{"compound": "AgMg", "space_group": "R-3m", "method": "DFT-PBEsol", "c13 [GPa]": 39.96, "c33 [GPa]": 142.1, "c44 [GPa]": 24.84, "Poisson's ratio (Voigt–Reuss–Hill average)": 0.360, "aggregate compressional wave velocity VP [km s⁻¹]": 4.029, "speed of sound (shear waves, polycrystal) [km s⁻¹]": 1.886}
{"compound": "MoVTe4", "space_group": "P-6m2", "system": "neutral V vacancy, 24-atom cell", "method": "rev-vdW-DF2", "density of states within about 0.4 eV of the Fermi energy [states/eV per atom]": 0.441, "net spin magnetic moment per cell [μB]": 0.002, "largest local magnetic moment (spin contribution) [μB]": 0.001}
{"compound": "Ni2YSi2", "space_group": "I4/mmm", "method": "DFT-PBEsol", "density of states within about 0.4 eV of the Fermi energy [states/eV per atom]": 0.600}
{"compound": "CdI2", "space_group": "R-3m", "system": "sheet, 3 layers", "method": "PBE+D3", "electron affinity (EA) [eV]": 3.95}
{"compound": "CuAu-ordered In0.5Ga0.5Sb", "space_group": "P-4m2", "method": "DFT (LDA)", "ΔE_mix vs. F-43m InSb and F-43m GaSb [meV atom⁻¹]": 15.49}
{"compound": "CuZr2", "space_group": "I4/mmm", "method": "DFT (LDA)", "remark": "doubtful: it includes the strain energy of another functional's geometry", "formation enthalpy [eV/atom]": -0.15, "experimental value": "formation enthalpy -33 kJ/mol (by calorimetry)"}
{"compound": "HfSi2N4", "space_group": "I-42d", "method": "GFN1-xTB (tight binding)", "remark": "doubtful: it relaxed to a cell whose proportions differ from the given one's by over 8%", "volume [Å³ per atom]": 11.6}
{"compound": "ordered PbS0.5Se0.5(11-20) surface", "space_group": "R-3m", "system": "8.5-Å-thick slab", "method": "SevenNet-0 (machine-learned potential)", "surface energy [J/m²]": 0.22}
{"compound": "ZrTe2", "space_group": "P-3m1", "system": "freestanding sheet, 4-layer-thick film", "method": "DFT (r2SCAN)", "density of states within about 0.2 eV of the Fermi energy [states/eV per atom]": 0.272}
{"compound": "ZnHg2Cd2Te5", "space_group": "R3m", "method": "PET-OMAD-S (machine-learned potential)", "c44 [GPa]": 11.86}
{"compound": "zinc-blende BP", "space_group": "F-43m", "system": "(110) surface, 4.8 Å film", "method": "DFT-PBEsol", "vacuum work function [eV]": 5.86}
{"compound": "InSb", "system": "(100) film, about 8 Å thick, with As for the outermost Sb", "method": "DFT-PBEsol", "calculated VBM–CBM gap [eV]": 0.00}